1. HfTi6N7 (C2/m), -2.4% uniaxial strain along [001], other dimensions held: PBE density of states within about 0.4 eV of the Fermi level 0.400 states/eV per atom, energy relative to the unstrained cell 9.041 meV/atom, uniaxial stress, positive in tension -11.95 GPa
2. trigonal HfV₄S₅Se₅ (P3m1), external pressure of 2 GPa: rSCAN density of states within about 0.4 eV of the Fermi level 0.472 states/eV per atom, spin polarisation near the Fermi level 64.74 %, largest spin moment on one atom 1.249 μB
3. rhombohedral Pd₃Ni₄ (R3̄m), FM ordering: RPBE density of states within about 0.4 eV of the Fermi level 1.510 states/eV per atom, spin polarisation near the Fermi level -54.01 %, largest spin moment on one atom 0.808 μB
4. WMo2VS8 (Imm2), -2.4% biaxial strain in the (010) plane: r²SCAN+D3(BJ) density of states within about 0.4 eV of the Fermi level 0.236 states/eV per atom, energy relative to the unstrained cell 19.02 meV/atom, mean in-plane stress, positive in tension -7.439 GPa
5. monoclinic In₈N₇As (Cm): PBEsol+D3 density of states within about 0.4 eV of the Fermi level 0.058 states/eV per atom
6. hexagonal Mo₃NbS₈ (P6̄m2): PBEsol (remark: doubtful) density of states within about 0.4 eV of the Fermi level 0.187 states/eV per atom
7. monoclinic PbGe₅ (C2/m): LAK density of states within about 0.4 eV of the Fermi level 0.155 states/eV per atom
8. orthorhombic La₃TiSc₂O₉ (Cmmm): WC density of states within about 0.4 eV of the Fermi level 0.455 states/eV per atom, spin polarisation near the Fermi level 15.08 %, largest spin moment on one atom 0.260 μB
9. tetragonal MnPd₅Ni₆ (P4/mmm): WC density of states within about 0.4 eV of the Fermi level 1.443 states/eV per atom, spin polarisation near the Fermi level -36.79 %, largest spin moment on one atom 3.185 μB
10. hexagonal TaNb₂C₃ (P6̄m2): r2SCAN density of states within about 0.4 eV of the Fermi level 0.402 states/eV per atom
11. trigonal Bi₂Se (P3̄m1), uniaxially strained by +1.2% along [112̄0]: PBE+D3 (remark: doubtful) density of states within about 0.4 eV of the Fermi level 0.508 states/eV per atom, energy relative to the unstrained cell 0.793 meV/atom
12. monoclinic ZrNbRu₂Si₂ (Pm), (010)-plane biaxial strain: +2%: r2SCAN density of states within about 0.4 eV of the Fermi level 0.659 states/eV per atom, mean in-plane stress, positive in tension 4.684 GPa
13. TaNb2WO8 (Cmm2): r2SCAN density of states within about 0.4 eV of the Fermi level 0.381 states/eV per atom
14. trigonal Y₃Sc₂InP₆ (P3m1): PBEsol density of states within about 0.4 eV of the Fermi level 0.182 states/eV per atom, shear modulus (Hill average) 50.34 GPa, Young's modulus (Hill average) 128.2 GPa, elastic constant C11 165.8 GPa, elastic constant C12 52.60 GPa, elastic constant C13 64.75 GPa
15. orthorhombic Sn₂CuO₃ (Cmm2): optB86b-vdW density of states within about 0.4 eV of the Fermi level 0.273 states/eV per atom
16. SbB5P6 (Amm2), on the lattice of AlB5P6: PBE+D3(BJ) density of states within about 0.4 eV of the Fermi level 0.282 states/eV per atom
17. Sn4Si4C5Ge3 (Pm), -0.75% biaxial strain in the (100) plane: r²SCAN+rVV10 density of states within about 0.4 eV of the Fermi level 0.123 states/eV per atom
18. Hf2TaNi2Si3 (Cm), -2.4% biaxial strain in the (001) plane, other dimensions held: PBEsol density of states within about 0.4 eV of the Fermi level 0.417 states/eV per atom, mean in-plane stress, positive in tension -12.57 GPa
19. trigonal YSc₅N₆ (P3̄m1): LDA density of states within about 0.4 eV of the Fermi level 0.045 states/eV per atom
20. hexagonal TiTa₈AlC₆ (P6̄m2): PBE density of states within about 0.4 eV of the Fermi level 0.459 states/eV per atom, spin polarisation near the Fermi level 3.89 %, largest spin moment on one atom 0.299 μB
21. FeI2 (P-3m1), +3% biaxial strain in the (0001) plane: r2SCAN density of states within about 0.4 eV of the Fermi level 0.779 states/eV per atom, largest spin moment on one atom 3.604 μB; vs expt.: unstrained FeI2 (CdI2 type, P-3m1): ordered moment 3.7 μB (for Fe)
22. NbFe6Ge6 (P6/mmm), +3% shear strain between [1-100] and [0001]: PBE density of states within about 0.4 eV of the Fermi level 0.867 states/eV per atom, spin polarisation near the Fermi level -23.68 %, largest spin moment on one atom 1.984 μB, energy relative to the unstrained cell 2.747 meV/atom, shear stress 2.147 GPa; vs expt.: unstrained NbFe6Ge6 (P6/mmm): ordered moment 2.05 μB (for Fe, 2 K, powder neutron diffraction)
23. monoclinic HfNbN₂ (Cm): r2SCAN density of states within about 0.4 eV of the Fermi level 0.321 states/eV per atom
24. tetragonal Mn₃FeNi₁₂ (P4/mmm), (001)-plane biaxial strain: +3%: LDA density of states within about 0.4 eV of the Fermi level 1.069 states/eV per atom, spin polarisation near the Fermi level 8.29 %, largest spin moment on one atom 2.874 μB, energy relative to the unstrained cell 14.41 meV/atom, mean in-plane stress, positive in tension 6.999 GPa